First-principles data

CaCdC2N4 (space group R-3m), 1 + 1 superlattice
functional: HLE17
hole effective mass (harmonic mean over directions): 1.166 m_0

In3AgLa2 (space group P3m1), at 1.5 GPa
functional: MS1
remark: doubtful: the cell isn't fully relaxed
mean atomic volume: 27 A^3/atom

CoPt2NiAl4 (space group Cmmm)
functional: GGA-PBEsol
Debye characteristic temperature from elastic data: 338.9 K

Ba3Y (space group Cmmm)
functional: HSE
remark: without LO-TO splitting
maximum zone-center phonon frequency (no LO-TO splitting): 100 cm⁻¹

Ga2MgTe4 (space group R-3m)
functional: r2SCAN+D3(BJ)
remark: without LO-TO splitting
maximum zone-center phonon frequency (no LO-TO splitting): 265 cm⁻¹

ordered Si0.4375Ge0.5625 (space group P3m1)
functional: HISS
calculated direct gap Eg,dir: 1.307 eV

RuTa5 (space group Cmmm)
functional: HSE
electronic density of states near the Fermi level (within about 0.2 eV): 0.684 states/eV per atom

SnCuNi2 (space group P63/mmc)
functional: HSEsol
electronic density of states near the Fermi level (within about 0.2 eV): 0.389 states/eV per atom

palladium diphosphide (PdP2) (space group C2/c), -0.8% uniaxial strain along [001]
functional: MACE-MPA-0 (machine-learned potential)
mean atomic volume: 17 A^3/atom

RuWV4 (space group Cmmm), -3% biaxial strain in the (001) plane, other dimensions held
functional: PET-MAD-S 1.6 (machine-learned potential)
frequency of the lowest Γ-point optical mode (negative values denote imaginary frequencies): 170.2 cm⁻¹

ordered Mg0.25Cd0.25Zn0.5S (space group R3m), -1.2% uniaxial strain along [11-20]
functional: GGA-PBEsol
static dielectric constant: 9

PtMgBaGe2 (space group I-4m2)
functional: SOGGA11
ΔHf: -0.7 eV atom⁻¹

AlNaSe2 (space group C2)
functional: GGA-PBEsol
polycrystalline transverse sound velocity: 1.238 km s⁻¹
Debye characteristic temperature from elastic data: 124.8 K

γ-TaNO, -1.5% uniaxial strain along [001]
functional: r²SCAN
mean atomic volume: 13 A^3/atom
observed: unstrained TaNO (C2/m): volume 13.51 Å³/atom (diffraction)

W3Ta4 (space group I4/mmm)
functional: r²SCAN
elastic stiffness c33: 357.1 GPa
elastic stiffness c44: 58.09 GPa
Poisson's ratio (Voigt–Reuss–Hill average): 0.378
vL (polycrystal): 4.337 km s⁻¹
polycrystalline transverse sound velocity: 1.921 km s⁻¹
Debye characteristic temperature from elastic data: 251.1 K

Cu4Mg2Ca (space group I4/mmm)
functional: r²SCAN
ΔHf: -0.1 eV atom⁻¹

HgNa2K2As2 (space group R-3m)
functional: LAK
ΔHf: -0.5 eV atom⁻¹

Ta6VTi (space group P4/mmm)
functional: HSE
remark: doubtful: it includes the strain energy of another functional's geometry
ΔHf: 0.1 eV atom⁻¹

Pd2TaP2 (space group P-3m1)
functional: DFT-LDA
electronic density of states near the Fermi level (within about 0.2 eV): 0.465 states/eV per atom

ZnTi4C2S (space group P-6m2), on the lattice of V4ZnC2S
functional: r2SCAN+SOC
electronic density of states near the Fermi level (within about 0.2 eV): 0.486 states/eV per atom

Zn2SrP2 (space group I4/mmm)
functional: GGA-PBEsol
remark: without LO-TO splitting
maximum zone-center phonon frequency (no LO-TO splitting): 300 cm⁻¹
observed: Zn2SrP2 (P-3m1): highest zone-centre phonon 313 cm⁻¹ (film, Raman)

cadmium telluride (CdTe) (space group Pmmn)
functional: r²SCAN
frequency of the lowest Γ-point optical mode (negative values denote imaginary frequencies): 22.62 cm⁻¹
average lattice thermal conductivity at 300 K: 1.084 W/m-K
mean phonon thermal conductivity κph at 300 K, excluding phonon-isotope scattering: 1.090 W/m-K
observed: CdTe (F-43m): thermal conductivity 7.5 W/(m K) (300 K)

TiPdGeSi (space group Pmn21)
functional: HSE12
calculated bandgap: 0.0 eV

zinc(II) selenide (ZnSe) (space group P3m1), +2% biaxial strain in the (0001) plane
functional: vdW-DF-cx
elastic strain energy: 6.378 meV atom⁻¹
direction-averaged in-plane stress σip (positive for tension): 2.193 GPa